Zn2P2S6 [R-3]
functional: r²SCAN
ΔE<sub>f</sub>: -0.52 eV per atom

LiY<sub>5</sub>Mo<sub>2</sub>O<sub>12</sub> [Cm]
functional: r2SCAN+U
ΔE<sub>f</sub>: -3.28 eV per atom

Cs<sub>2</sub>SiTe<sub>3</sub> [C2/m]
functional: GGA-PBE
ΔE<sub>f</sub>: -0.68 eV per atom

lautite (CuAsS)
functional: GGA-PBE
ΔE<sub>f</sub>: -0.18 eV per atom
expt.: formation enthalpy = -64.3 kJ/mol (at 298 K, by electromotive force measurements)

Nd<sub>5</sub>Fe<sub>4</sub>Ni<sub>15</sub>B<sub>6</sub> [P6/mmm]
functional: r²SCAN
ΔE<sub>f</sub>: -0.31 eV per atom

KMoF<sub>4</sub> [P2<sub>1</sub>]
functional: r²SCAN
ΔE<sub>f</sub>: -2.76 eV per atom

MoTe<sub>3</sub> [Cmcm]
functional: rev-vdW-DF2
ΔE<sub>f</sub>: -0.11 eV per atom

BaPt4Ga [Cmmm]
functional: r²SCAN
ΔE<sub>f</sub>: -0.72 eV per atom